Simulation summary

crystal	symmetry	system	experiment	functional	remark	result
GdTaO4	P2/c	-2% biaxial strain in the (001) plane	-	PBEsol	-	maximum spin magnetic moment on a single atom 6.869 μB; strain energy E_s 8.884 meV/atom; ⟨σ_∥⟩ (tension positive) -5.912 GPa
NiCu2SiO4	P2/m	under uniaxial strain of +1.6% in the [001] direction, other dimensions fixed	-	HLE17	-	maximum spin magnetic moment on a single atom 1.549 μB
InVF3	Pm-3m	-3% (111) biaxial strain	-	PBEsol+U	-	maximum spin magnetic moment on a single atom 2.718 μB; strain energy E_s 6.398 meV/atom; ⟨σ_∥⟩ (tension positive) -2.284 GPa
BaSrLaRuO6	R3	-	-	PBEsol+SOC	not the ground state	maximum spin magnetic moment on a single atom 1.933 μB; highest atom-resolved orbital moment m_L in absolute value 0.032 μB
MnCd2S3	P63mc	+1% (11-20) biaxial strain	-	r2SCAN	not the ground state	maximum spin magnetic moment on a single atom 4.445 μB; strain energy E_s 1.223 meV/atom; ⟨σ_∥⟩ (tension positive) 0.816 GPa
MoCaAsO6	P312	-	-	LAK	-	maximum spin magnetic moment on a single atom 0.830 μB
Cu2CoI4	I-42m	-	-	TASK	-	maximum spin magnetic moment on a single atom 2.390 μB
CdI2-type VI2	-	under uniaxial strain of +3% in the [1-100] direction, other dimensions fixed	-	rVV10	-	maximum spin magnetic moment on a single atom 2.787 μB; strain energy E_s 5.314 meV/atom; uniaxial normal stress (compression negative) 1.722 GPa
Mn2F3I	Cm	-	-	r²SCAN+D3(BJ)	not the ground state	maximum spin magnetic moment on a single atom 4.220 μB
MoKCs2BrF5	I4mm	-3% (001) biaxial strain	-	PBEsol	-	maximum spin magnetic moment on a single atom 1.869 μB; strain energy E_s 3.692 meV/atom; ⟨σ_∥⟩ (tension positive) -0.548 GPa
CrSiTe3	R-3	+1.6% uniaxial strain along [1-100]	unstrained CrSiTe3 (layered rhombohedral, R-3): ordered moment = 2.86 μB (single crystal, for Cr, 2 K, dc magnetization)	r²SCAN+D3(BJ)	-	maximum spin magnetic moment on a single atom 3.326 μB; strain energy E_s 1.977 meV/atom; uniaxial normal stress (compression negative) 1.418 GPa
PtMnBr6	R-3	-	-	TASK	-	maximum spin magnetic moment on a single atom 4.518 μB
NbMoY2Si2	P-4m2	-	-	PBEsol	-	maximum spin magnetic moment on a single atom 0.154 μB
CoK2F2Br2	C2/m	-	-	r²SCAN+rVV10	-	maximum spin magnetic moment on a single atom 2.553 μB
SbCoF6	R-3	-	-	HSE06	-	maximum spin magnetic moment on a single atom 2.693 μB
Ba2IrZnO6	Fm-3m	+1% biaxial strain in the (001) plane	-	r2SCAN	not the ground state	maximum spin magnetic moment on a single atom 1.313 μB; strain energy E_s 1.396 meV/atom; ⟨σ_∥⟩ (tension positive) 1.651 GPa
ZnMnIn2F6	Fm-3m	-2% (110) biaxial strain	-	PBEsol	-	maximum spin magnetic moment on a single atom 4.286 μB; strain energy E_s 3.747 meV/atom; ⟨σ_∥⟩ (tension positive) -2.142 GPa
VMgCaI6	P312	+1% (0001) biaxial strain	-	LDA	-	maximum spin magnetic moment on a single atom 2.485 μB
NiCuBa2O4	C2/m	-	-	TASK	-	maximum spin magnetic moment on a single atom 0.521 μB
CaMnSi2O6	R-3	-2% uniaxial strain along [11-20]	-	r2SCAN	-	maximum spin magnetic moment on a single atom 4.420 μB; strain energy E_s 1.820 meV/atom; uniaxial normal stress (compression negative) -2.262 GPa
VDyO4	I41/amd	-	ordered moment = 9 μB (for Dy, 1.85 K)	PBEsol+U	-	maximum spin magnetic moment on a single atom 4.936 μB
Mn3MgSeTe3	C2	keeping the MgMn3STe3 lattice	-	HSE06	-	maximum spin magnetic moment on a single atom 4.394 μB
NbCrSr2O6	C2/m	under uniaxial strain of +3% in the [010] direction, other dimensions fixed	-	BEEF-vdW	not the ground state	maximum spin magnetic moment on a single atom 2.694 μB
GaMnInF6	P312	-3% (0001) biaxial strain	-	PBEsol0	-	maximum spin magnetic moment on a single atom 4.421 μB; strain energy E_s 8.970 meV/atom; ⟨σ_∥⟩ (tension positive) -2.908 GPa
NiCdC2O6	R-3	-2% (0001) biaxial strain	-	PBEsol	-	maximum spin magnetic moment on a single atom 1.585 μB; strain energy E_s 5.960 meV/atom; ⟨σ_∥⟩ (tension positive) -4.789 GPa
defect chalcopyrite Ga2MnS4	-	+3% (001) biaxial strain	-	PBEsol	-	maximum spin magnetic moment on a single atom 4.145 μB; strain energy E_s 5.495 meV/atom; ⟨σ_∥⟩ (tension positive) 1.352 GPa
PuCs2Br5Cl	Cm	-	-	PBEsol+U	-	maximum spin magnetic moment on a single atom 4.112 μB
ScFeF6	R-3	-	-	LDA	-	maximum spin magnetic moment on a single atom 4.139 μB
Hf2SnVO8	Cmm2	-	-	PBEsol+SOC	-	maximum spin magnetic moment on a single atom 0.961 μB; highest atom-resolved orbital moment m_L in absolute value 0.032 μB
Cu2MnZrS4	Fmm2	-	-	DD-PBE0	-	maximum spin magnetic moment on a single atom 4.095 μB
NdHI2	P63/mmc	under +0.75% shear between [11-20] and [0001]	-	r²SCAN+SOC	doubtful: the cells may be in different spin or electronic states, so their differences needn't come from the stated change	maximum spin magnetic moment on a single atom 2.688 μB; highest atom-resolved orbital moment m_L in absolute value 0.595 μB
Mn2CaNAs	Cmcm	-	-	r²SCAN50	-	maximum spin magnetic moment on a single atom 4.132 μB